We ran HSE06 on wolframite-type magnesium molybdate and found that its computed widest DOS gap near the Fermi level EF is 4.091 eV and its computed ε(lowest unoccupied) − ε(highest occupied) is 4.091 eV. In the lab, MgMoO4 (C2/m) shows an optical gap of 4.97 eV (the energy at which the edge's Urbach tails converge, from 100 to 500 K, by optical absorption, on a single crystal).
We ran BEEF-vdW on a neutral Ca vacancy in SrCaAg2 in Pmma (32-atom cell, from the pure elements) (remark: doubtful: it includes the strain energy of another functional's geometry) and found that its formation enthalpy is 1.60 eV.
When the (100) surface plane of intermetallic TiBi2 in Fddd (5.7 Å film) is calculated with r²SCAN, the average nearest-neighbor distance is 2.796 angstrom, the slab thickness between the outermost nuclei is 4.837 angstrom and the closest atom–atom distance is 2.605 angstrom.
When a Ti substitutional on Ga (site 1 of 2) in hexagonal digallium trisulfide (1 in 12) is calculated with r2SCAN+rVV10, the cell spin magnetic moment is 1 Bohr magnetons and the max. atomic spin moment ms is 0.794 Bohr magnetons.